First-principles data

## ordered Sc2Hf0.5Ti0.5O5 (Cm)
DFT-r2SCAN results
a-axis lattice constant: 10.27 Å
lattice constant b: 3.897 Å
unit-cell parameter c: 10.35 Å

## HfPdIn2 (P4/mmm), Zn substituting for In, 1 in 16
DFT-r2SCAN results
a-axis lattice constant: 3.181 Å
unit-cell parameter c: 7.579 Å
mean dopant-site bond length (CN = 13): 3.015 Å
change in cell volume per atom: -1.056 %

## ScGeSbTe4 (Cm)
DFT-HSE06 results
a-axis lattice constant: 13.71 Å
lattice constant b: 5.967 Å
unit-cell parameter c: 12.07 Å
∠(a, c) of the conventional cell: 117.8 degrees

## PdIn2 (C2/m), Sn substitutional on In (Sn_{In}) (11-fold site), 1 in every 24 substituted
DFT-r2SCAN results
a-axis lattice constant: 6.328 Å
lattice constant b: 12.78 Å
unit-cell parameter c: 6.301 Å
mean dopant-site bond length (CN = 11): 3.092 Å
change in cell volume per atom: -0.083 %

## TeO3 (R-3c), Pt substitutional on Te (Pt_{Te}), 1 in every 8 substituted
DFT-r2SCAN results
a-axis lattice constant: 4.927 Å
unit-cell parameter c: 13.10 Å
mean dopant-site bond length (CN = 6): 1.947 Å
change in cell volume per atom: -0.570 %

## GeF2 (P2_12_12_1), Cu substitutional on Ge (Cu_{Ge}), 1 in every 8 substituted
r2SCAN+rVV10 results
a-axis lattice constant: 4.794 Å
lattice constant b: 4.768 Å
unit-cell parameter c: 8.167 Å
mean dopant-site bond length (CN = 2): 1.866 Å
change in cell volume per atom: 1.485 %

## Rh3In (Pmmn)
DFT-r2SCAN results
a-axis lattice constant: 4.543 Å
lattice constant b: 5.593 Å
unit-cell parameter c: 4.759 Å
D_calc: 11.63 g/cm^3
average nearest-neighbour interatomic distance: 2.718 Å
minimum nearest-neighbour distance: 2.706 Å

## HfPtGa6 (R-3m)
DFT-r2SCAN results
a-axis lattice constant: 8.661 Å
unit-cell parameter c: 6.762 Å

## Sc2CoSiGe (C2/m), Hf substitutional on Sc (Hf_{Sc}) (6-fold site), 1 in every 12 substituted
DFT-r2SCAN results
a-axis lattice constant: 9.895 Å
lattice constant b: 3.940 Å
unit-cell parameter c: 9.526 Å
mean dopant-site bond length (CN = 6): 2.817 Å
change in cell volume per atom: -0.455 %

## Hf2Nb2CN3 (P2/m)
DFT-r2SCAN results
a-axis lattice constant: 5.347 Å
lattice constant b: 3.103 Å
unit-cell parameter c: 5.458 Å

## TaWS3Se (Cm)
r2SCAN+D3(BJ) results
a-axis lattice constant: 12.52 Å
lattice constant b: 3.282 Å
unit-cell parameter c: 5.691 Å
∠(a, c) of the conventional cell: 98.77 degrees

## LiSr2SiO4F (P2_1/m), Zn substitutional on Li (Zn_{Li}), 1 in every 4 substituted
DFT-HSE06 results
a-axis lattice constant: 6.607 Å
lattice constant b: 5.491 Å
unit-cell parameter c: 6.974 Å
mean dopant-site bond length (CN = 5): 2.168 Å
change in cell volume per atom: 2.874 %

## W2Mo2Si6GeC9 (R3m), middle pair
DFT-r2SCAN results
a-axis lattice constant: 6.254 Å
unit-cell parameter c: 42.63 Å
shortest Ge–Ge distance: 4.617 Å

## La2Cr2CSi2 (I4/mmm), Sb substitutional on Si (Sb_{Si}), 25% Sb doping
DFT-r2SCAN results
a-axis lattice constant: 4.086 Å
unit-cell parameter c: 16.12 Å
mean dopant-site bond length (CN = 4): 2.690 Å
change in cell volume per atom: 1.895 %

## ordered W0.25Mo0.75Se1.75Te0.25 (P3m1), Bi substitutional on W (Bi_{W}), 1 in every 4 substituted
r2SCAN+D3(BJ) results
a-axis lattice constant: 3.382 Å
unit-cell parameter c: 26.13 Å
mean dopant-site bond length (CN = 6): 2.733 Å
change in cell volume per atom: 2.524 %

## ZrCoBi (F-43m)
DFT-r2SCAN results
a-axis lattice constant: 6.184 Å
D_calc: 10.09 g/cm^3
average nearest-neighbour interatomic distance: 2.678 Å
average distance from Co to its 8 nearest neighbors: 2.678 Å
experiment: a = 6.174 Å (polycrystal, X-ray diffraction)